First-principles data

Within GGA-PBEsol, ordered HfGe0.5Si0.5O4 (I-4) (biaxial ε∥ = +2%, (100) plane) is found to have a direction-averaged hole mass mh (harmonic mean) of 1.362 m0.
W (I4/mmm) was studied in GGA-PBE, where its density equals 18.52 g/cm³, its mean nearest-neighbour distance equals 2.689 Å, its unit-cell edge length a equals 2.689 Å, its lattice parameter c equals 4.560 Å and its mean bond length between the W site and its 12 nearest neighbours equals 2.876 Å. As measured, W (Im-3m) has a density of 19.3 g/cm³ (bulk).
Co3NiSi8 (Pm-3m) was studied in DFT-LDA, where its DOS near EF (about ±0.4 eV) equals 0.284 states/eV per atom.
Within MS2, a sheet of Mo2S3Se (-0.5% biaxial strain in its plane) (remark: doubtful) is found to have an EA of 3.89 eV.
TiBiFe2O6 (R3) (-1.5% axial strain in the [11-20] direction) was studied in PET-OMat-S (machine-learned potential), where its atomic volume equals 12.1 Å3/atom.
NiPdRh4S8 (F-43m) was studied in GGA-PBE, where its formation energy equals -0.45 eV atom⁻¹.
Within GGA-PBE, NaLaHf2O6 (Amm2) (remark: doubtful: it includes the strain energy of another functional's geometry) is found to have a formation energy of -3.30 eV atom⁻¹.
NiCu3 (C2/m) (biaxial ε∥ = +1.5%, (001) plane) was studied in GGA-PBEsol, where its DOS near EF (about ±0.2 eV) equals 0.521 states/eV per atom, its E_strain equals 2.877 meV/atom and its half-trace of the in-plane stress tensor (compression negative) equals 2.874 GPa.
Within PET-OMat-S (machine-learned potential), AgAlTe2 (P-3m1) is found to have a polycrystalline shear modulus in the Voigt-Reuss-Hill approximation of 6.51 GPa, a Young's modulus (Voigt–Reuss–Hill average) of 18.76 GPa, an elastic constant C11 of 77.13 GPa, an elastic constant C12 of 44.06 GPa, an elastic constant C13 of 41.64 GPa and an elastic constant C33 of 74.66 GPa.
Within LAK, LuScO3 (P3m1) is found to have a direction-averaged hole mass mh (harmonic mean) of 0.900 m0.
Within MACE-MPA-0 (machine-learned potential), Sc5SbSe4Te5 (Cm) is found to have a polycrystalline shear modulus in the Voigt-Reuss-Hill approximation of 11.05 GPa and a Young's modulus (Voigt–Reuss–Hill average) of 27.14 GPa.
Within GGA-PBEsol, B19 WIr (Pmma) is found to have an atomic volume of 14.7 Å3/atom. Experiment gives it a volume of 14.78 Å³/atom (diffraction).
delta-Pd2Al3 (P-3m1) (+3% biaxial strain in the (11-20) plane) was studied in r²SCAN, where its DOS near EF (about ±0.2 eV) equals 0.223 states/eV per atom.
Within HSE, anatase TiO2 (I41/amd) is found to have a computed lowest direct bandgap of 3.973 eV. In experiments on it, the smallest direct gap is 3.5 eV (anatase).
GaAl2AsSb2 (Pm) (+2.25% shear strain between [010] and [100]) was studied in GGA-PBE, where its computed lowest direct bandgap equals 0.371 eV.
Within AM05, InSn (C222) is found to have a formation energy of 0.04 eV atom⁻¹.
Within optB88-vdW, SnS (Imm2) (biaxial ε∥ = +2.4%, (010) plane) (remark: doubtful) is found to have an atomic volume of 26.9 Å3/atom. In the lab, unstrained SnS (Pnma) shows a volume of 24.19 Å³/atom (diffraction).
VWSi4 (C2/m) (+2% axial strain in the [010] direction) was studied in GGA-PBEsol, where its atomic volume equals 13.0 Å3/atom.
Within r²SCAN, FeCo2Mn (C2/m) is found to have a magnetic moment of 2.46 μB/atom.
CoNiGe4 (P4/nmm) was studied in MACE-MPA-0 (machine-learned potential), where its atomic volume equals 15.6 Å3/atom.
YNi2Si2 (I4/mmm) was studied in revPBE, where its DOS near EF (about ±0.2 eV) equals 0.614 states/eV per atom.
Within PBE+SOC, B1 HfC is found to have an atomic volume of 12.5 Å3/atom.
Within GGA-PBEsol, ordered Hf0.5Zr0.5C (P4/mmm) (-3.6% axial strain in the [001] direction) is found to have a lowest zone-centre optic mode frequency (negative when imaginary) of 198.6 cm-1.
Within MACE-MPA-0 (machine-learned potential), Ta2V3CN4 (P3m1) (remark: without LO-TO splitting) is found to have a highest-frequency Γ mode without LO–TO splitting of 493 cm-1.
Within HSE06@PBE, ordered Cd0.5Hg0.5S (P3m1) is found to have a computed bandgap of 1.03 eV.
La3AlC (Pm-3m) (-1.5% biaxial strain in the (001) plane) was studied in GGA-PBE, where its computed bandgap equals 0.00 eV.
Within GGA-PBE, Tm2V3Mn2Ga12 (R-3m) is found to have an atomic volume of 16.7 Å3/atom.
Within GGA-PBE, Al3Ga3WO12 (R3) is found to have an atomic volume of 9.9 Å3/atom.
Ti2WC2Si (P63mc) was studied in PET-MAD-S 1.6 (machine-learned potential), where its compression modulus equals 194 GPa.
NaBaZrTaO6 (F-43m) was studied in DFT-LDA (remark: doubtful), where its direction-averaged hole mass mh (harmonic mean) equals 1.432 m0.
Within GGA-PBEsol, Ba2RuTaO6 (P4/mmm) (remark: doubtful) is found to have a DOS near EF (about ±0.2 eV) of 0.334 states/eV per atom and a near-EF spin polarization of -21.05 %.
Within GGA-PBE, LaAgOS (P3m1) is found to have a unit-cell edge length a of 4.201 Å, a lattice parameter c of 5.869 Å, a density of 5.457 g/cm³, a mean nearest-neighbour distance of 2.426 Å, a minimum first-shell distance around Ag of 2.426 Å and a d_max from Ag to its first coordination shell of 2.426 Å. In the lab, LaAgOS (P4/nmm) shows a density of 6.3 g/cm³ (directly measured, not from X-ray cell, measured density).